HSE06 hybrid DFT gives a (100) slab of GaAl₃BAs₅ [Imm2] (film 7.7 angstroms in thickness) a mean NN distance of 2.328 Å, a film thickness measured between the outermost atomic centers of 6.936 Å and a minimum nearest-neighbour distance of 2.039 Å. DFT (PBEsol) predicts that Ir substituting for Mg in geikielite (MgTiO3) [R-3] (1 in 8) (remark: doubtful) has a net spin magnetic moment per cell of 0.483 μB and a largest atomic spin magnetic moment of 0.102 μB. DFT (PBEsol) gives a (100) slab of InAlPAs [Pmn2₁] (film 10.2 angstroms in thickness) an ionization energy of 5.35 eV. DFT (PBEsol) predicts that Ta₅Ru₆Ni [Immm] has an E_form of -0.30 eV/atom. r2SCAN+D3(BJ)-ATM predicts that Bi_Y (site 1 of 2) in Y₆SiS₅ [C2/m] (1-in-18 replacement) has a density of states within about 0.4 eV of the Fermi energy of 0.325 states/eV per atom. r2SCAN meta-GGA gives the (110) surface of ScHfRhZn [P4mm] (4.6 Å film) a work function Φ of 3.85 eV. HSE06 hybrid DFT gives Pb₃SnO₆ [R3̄] a calculated widest gap in the density of states around E_F of 1.678 eV and a calculated energy gap between occupied and unoccupied states of 1.678 eV. HISS predicts that a (001) slab of FeAu₄ [I4/mmm] (film 9.9 angstroms in thickness) has a calculated bandgap of 0.00 eV. rVV10 predicts that a two-dimensional structure of VSn₂S₂Se₄ [Cm] (N = 2 layers) has a calculated bandgap of 0.00 eV. DFT (PBEsol) predicts that the (10-11) surface of Cr2Rh2C [R-3m] (9.3 Å film) has a work function Φ of 4.71 eV. HSE06+D3(BJ) predicts that a sheet of TaSe2 [P-6m2] (3 layers) (remark: doubtful: the cells may differ in a second way, such as a distortion that only some of them made, so their differences needn't come from the stated change) has a work function Φ of 5.61 eV. Experiment gives TaSe2 (P63/mmc) a work function of 5.5 eV (film, 4 layers, in-situ ultraviolet photoemission). DFT (PBEsol) predicts that ZnSnPSb [Cc] has a volume of 26.3 Å^3/atom. HSE06 hybrid DFT gives a (100) slab of Ru₃CoAl₄ [I4/mmm] (film 4.2 angstroms in thickness) a density of states within about 0.2 eV of the Fermi energy of 0.313 states/eV per atom, a spin polarisation in the vicinity of the Fermi level of 21.37 % and a largest atomic spin magnetic moment of 1.808 μB. HSE06 hybrid DFT predicts that Ba₂CdSb₂ [Cmc2₁] has a calculated bandgap of 1.03 eV. vdW-DF-C09 predicts that MoCu₅ [P2/m] has a density of states within about 0.4 eV of the Fermi energy of 0.550 states/eV per atom. r2SCAN meta-GGA gives Co_Si× in Y₃CoAl₃Si₂ [P31m] (periodic cell with 27 atoms) a mean radial displacement of the defect's first coordination shell (positive outward) of -0.074 Å and a maximum host-atom displacement of 0.089 Å. SOGGA11 gives Pt_Pd in Y₂PdAu₃Al₄ [P4̄m2] (1-in-4 replacement) a density of states within about 0.4 eV of the Fermi energy of 0.461 states/eV per atom. r2SCAN+D3(BJ)+SOC gives a (010) slab of Sc₂InN₃ [Pmmn] (film 9.1 angstroms in thickness) a calculated smallest direct gap of 1.767 eV. r2SCAN meta-GGA predicts that Nb₃B₂ [P4/mbm] has a volume of 12.7 Å^3/atom. DFT (PBEsol) gives the (101) surface of Ba4CuZn [P4/mmm] (11.5 Å film) a density of states within about 0.2 eV of the Fermi energy of 0.972 states/eV per atom. DFT-LDA predicts that Sn_Al in CaNbIr₂Al [I4̄m2] (1-in-5 replacement) (remark: doubtful: it includes the strain energy of another functional's geometry) has a ΔE_sub of 1.06 eV. HSE06 hybrid DFT predicts that a (010) slab of CdGa₄Bi₄S [R3m] (film 8.9 angstroms in thickness) has a calculated smallest direct gap of 0.987 eV. PBEsol+U predicts that elpasolite-type K₂LiFeF₆ [Fm3̄m] has a largest atomic spin magnetic moment of 4.267 μB. vdW-DF3-opt2 predicts that ScAl₂B₃N₆ [P31m] has a volume of 8.9 Å^3/atom.